Simulation summary

## CoPd (Cmmm)
GGA-PBEsol results
unit-cell parameter a: 5.245 angstrom
lattice constant b: 10.51 angstrom
unit-cell parameter c: 3.673 angstrom
volumetric mass density: 10.85 g/cm3
mean nearest-neighbour (NN) spacing: 2.521 angstrom
shortest Co nearest-neighbour distance: 2.492 angstrom

## intermetallic MgPd₆Au (No. 123), +1.5% biaxial strain in the (110) plane
GGA-PBEsol results
unit-cell parameter a: 3.913 angstrom
unit-cell parameter c: 7.965 angstrom
volumetric mass density: 11.71 g/cm3
mean nearest-neighbour (NN) spacing: 2.727 angstrom
shortest Pd nearest-neighbour distance: 2.727 angstrom
maximum first-shell Pd–neighbour separation r_max: 2.805 angstrom

## Ga₃InSe₃S (No. 156), at 3 GPa
r2SCAN+D3(BJ) results
unit-cell parameter a: 3.711 angstrom
unit-cell parameter c: 15.45 angstrom
volumetric mass density: 5.344 g/cm3
mean nearest-neighbour (NN) spacing: 2.441 angstrom
shortest In nearest-neighbour distance: 2.569 angstrom
maximum first-shell In–neighbour separation r_max: 2.577 angstrom

## intermetallic NaPt₃Al (No. 191), +1% uniaxial strain along [0001]
GGA-PBE results
unit-cell parameter a: 5.497 angstrom
unit-cell parameter c: 6.736 angstrom
volumetric mass density: 11.97 g/cm3
mean nearest-neighbour (NN) spacing: 2.631 angstrom
shortest Pt nearest-neighbour distance: 2.505 angstrom
maximum first-shell Pt–neighbour separation r_max: 2.505 angstrom

## praseodymium nickel arsenide Pr₂Ni₁₂As₇ (No. 174)
GGA-PBE results
unit-cell parameter a: 9.400 angstrom
unit-cell parameter c: 3.909 angstrom

## Gd3RhGeSi (Pnma)
PBE+U results
unit-cell parameter a: 11.71 angstrom
lattice constant b: 4.205 angstrom
unit-cell parameter c: 11.55 angstrom

## Zr₃CN₂ (No. 12), +2% uniaxial strain along [100]
GGA-PBE results
unit-cell parameter a: 17.35 angstrom
lattice constant b: 3.265 angstrom
unit-cell parameter c: 5.657 angstrom
volumetric mass density: 6.909 g/cm3
mean nearest-neighbour (NN) spacing: 2.305 angstrom
shortest C nearest-neighbour distance: 2.293 angstrom

## indium aluminum telluride InAlTe₃ (No. 194)
GGA-PBE results
unit-cell parameter a: 4.607 angstrom
unit-cell parameter c: 17.66 angstrom
volumetric mass density: 5.368 g/cm3
mean nearest-neighbour (NN) spacing: 2.818 angstrom

## HfZr2CN2 (P3m1)
GGA-PBEsol results
unit-cell parameter a: 3.236 angstrom
unit-cell parameter c: 7.918 angstrom
volumetric mass density: 9.271 g/cm3
mean nearest-neighbour (NN) spacing: 2.275 angstrom

## AlNb₄C₃ MAX phase
GGA-PBE results
unit-cell parameter a: 3.146 angstrom
unit-cell parameter c: 24.29 angstrom
volumetric mass density: 6.935 g/cm3
mean nearest-neighbour (NN) spacing: 2.285 angstrom
expt.: a = 3.123, c = 24.109 Å (413 MAX phase), density 7.09 g/cm³ (413 MAX phase, theoretical density from lattice parameters)

## iron cobalt zinc carbide Fe₃Co₃Zn₂C₂ (No. 99)
GGA-PBEsol results
unit-cell parameter a: 3.706 angstrom
unit-cell parameter c: 7.418 angstrom
volumetric mass density: 8.133 g/cm3
mean nearest-neighbour (NN) spacing: 2.000 angstrom

## SnPBr (No. 156), at 2 GPa
r2SCAN+rVV10 results
unit-cell parameter a: 3.840 angstrom
unit-cell parameter c: 5.928 angstrom
volumetric mass density: 5.037 g/cm3
mean nearest-neighbour (NN) spacing: 2.665 angstrom
shortest P nearest-neighbour distance: 2.506 angstrom
maximum first-shell P–neighbour separation r_max: 2.506 angstrom

## sodium strontium manganese arsenide NaSr₂MnAs₃ (No. 8)
GGA-PBE results
unit-cell parameter a: 13.83 angstrom
lattice constant b: 9.268 angstrom
unit-cell parameter c: 11.85 angstrom
lattice angle β of the conventional cell: 106.4 °

## Pd2TeSe3 (P21)
GGA-PBEsol results
unit-cell parameter a: 6.266 angstrom
lattice constant b: 6.255 angstrom
unit-cell parameter c: 6.281 angstrom
volumetric mass density: 7.790 g/cm3
mean nearest-neighbour (NN) spacing: 2.559 angstrom
lattice angle β of the conventional cell: 91.08 °

## SnSiO₄ (No. 5), -2% biaxial strain in the (001) plane
GGA-PBE results
unit-cell parameter a: 5.213 angstrom
lattice constant b: 9.240 angstrom
unit-cell parameter c: 9.073 angstrom
volumetric mass density: 3.204 g/cm3
mean nearest-neighbour (NN) spacing: 1.708 angstrom
shortest Si nearest-neighbour distance: 1.621 angstrom

## Sb₄STe₅ (No. 6), -1.5% uniaxial strain along [001]
PBE+D3(BJ) results
unit-cell parameter a: 7.295 angstrom
lattice constant b: 4.232 angstrom
unit-cell parameter c: 10.02 angstrom
volumetric mass density: 6.384 g/cm3
mean nearest-neighbour (NN) spacing: 2.911 angstrom
shortest Te nearest-neighbour distance: 2.974 angstrom

## intermetallic DyFe₃Ga₉ (No. 12)
GGA-PBE results
unit-cell parameter a: 5.079 angstrom
lattice constant b: 12.60 angstrom
unit-cell parameter c: 6.701 angstrom
lattice angle β of the conventional cell: 110.7 °

## Li2ZnSnS4 (I-42m)
GGA-PBE results
unit-cell parameter a: 5.473 angstrom
unit-cell parameter c: 11.56 angstrom
volumetric mass density: 3.128 g/cm3
mean nearest-neighbour (NN) spacing: 2.394 angstrom
shortest Sn nearest-neighbour distance: 2.436 angstrom
maximum first-shell Sn–neighbour separation r_max: 2.436 angstrom
expt.: Li2ZnSnS4 (phase not stated): density 3.173 g/cm³ (calculated from X-ray cell)

## Al₂In₄P₃Sb₃ (No. 8)
GGA-PBEsol results
unit-cell parameter a: 18.65 angstrom
lattice constant b: 4.309 angstrom
unit-cell parameter c: 8.539 angstrom
volumetric mass density: 4.831 g/cm3
mean nearest-neighbour (NN) spacing: 2.563 angstrom
lattice angle β of the conventional cell: 103.2 °

## W3SnS6Se2 (Pm), +1% biaxial strain in the (001) plane
PBE+D3(BJ) results
unit-cell parameter a: 5.926 angstrom
lattice constant b: 3.300 angstrom
unit-cell parameter c: 12.08 angstrom
volumetric mass density: 7.172 g/cm3
mean nearest-neighbour (NN) spacing: 2.454 angstrom
shortest S nearest-neighbour distance: 2.388 angstrom

## lithium iridium oxide Li₂IrO₃ (No. 12)
GGA-PBEsol results
unit-cell parameter a: 9.887 angstrom
lattice constant b: 5.970 angstrom
unit-cell parameter c: 5.255 angstrom
volumetric mass density: 5.526 g/cm3
mean nearest-neighbour (NN) spacing: 1.875 angstrom
lattice angle β of the conventional cell: 100.1 °

## H2NiO2 (P-3m1), started as P-3m1
r2SCAN+rVV10 results
unit-cell parameter a: 3.113 angstrom
unit-cell parameter c: 4.429 angstrom
volumetric mass density: 4.141 g/cm3
mean nearest-neighbour (NN) spacing: 1.187 angstrom
minimum nearest-neighbour distance for Ni: 2.061 angstrom
expt.: a = 3.126, c = 4.605 Å (X-ray powder diffraction), density 3.948 g/cm³ (β)

## wurtzite ZnS (No. 186), +2% biaxial strain in the (0001) plane
GGA-PBE results
unit-cell parameter a: 3.923 angstrom
unit-cell parameter c: 6.237 angstrom
volumetric mass density: 3.892 g/cm3
mean nearest-neighbour (NN) spacing: 2.369 angstrom
shortest Zn nearest-neighbour distance: 2.369 angstrom
maximum first-shell Zn–neighbour separation r_max: 2.386 angstrom
expt.: unstrained ZnS (hexagonal, P63mc): a = 3.823, c = 6.261 Å (299 K); unstrained ZnS (wurtzite 2H, P63mc): density 4.09 g/cm³ (X-ray density)

## Ni₂Pd₂SiGe₃ (No. 6), -3% biaxial strain in the (001) plane
GGA-PBEsol results
unit-cell parameter a: 5.320 angstrom
lattice constant b: 3.381 angstrom
unit-cell parameter c: 6.183 angstrom
volumetric mass density: 8.604 g/cm3
mean nearest-neighbour (NN) spacing: 2.371 angstrom
shortest Ge nearest-neighbour distance: 2.380 angstrom